Calculated properties

r2SCAN+rVV10 run on TlGaSSe (C2/m), +3% uniaxial strain along [100] finished: cell volume per atom = 24.3 Å^3/atom
HSEsol run on Y2ScInN4 (P4/mmm), +3% biaxial strain in the (001) plane finished: calculated lowest direct bandgap = 0.395 eV
DFT (PBEsol) run on SrInClBr2 (P21/m), -1.2% biaxial strain in the (001) plane finished: energy difference ΔE with respect to the unstrained lattice = 0.764 meV per atom, average in-plane stress (tensile positive) = -0.318 GPa
hybrid DFT (HSE06) run on In3BSbAs3 (R3m) finished: ΔH_f = -0.07 eV per atom
hybrid DFT (HSE06) run on K3NaN4Cl2 (Cm) finished: ΔH_f = -0.74 eV per atom
HISS run on wurtzite ZnS (P63mc) finished: cell volume per atom = 19.6 Å^3/atom; vs measured: volume 19.81 Å³/atom (diffraction)
DFT (r2SCAN) run on Fe4Ga3 (I4/mmm) finished: lowest optical-branch frequency at the BZ center (negative for an imaginary mode) = 104.2 cm⁻¹
DFT (PBEsol) run on CsRb2Bi3Te2SSe3 (Cm) finished: cell volume per atom = 33.5 Å^3/atom
DFT (r2SCAN) run on MgHgZn2Te3Se (Cm) finished: density = 5.694 g/cc, mean distance to the closest neighbouring atom = 2.594 Å, lattice constant a = 8.741 Å, lattice parameter b = 8.693 Å, lattice parameter c = 7.643 Å, conventional unit-cell parameter β = 124.8 degrees
DFT (PBEsol) run on Cs5AuI4 (I4/mmm) finished: cell volume per atom = 54.0 Å^3/atom
DFT (r2SCAN) run on Pb2BeS3 (Immm) finished: near-Fermi-level density of states (DOS, window half-width ≈ 0.2 eV) = 0.077 states/eV per atom
optB88-vdW run on Ir2RhAl3 (Cmmm) finished: ΔH_f = -0.93 eV per atom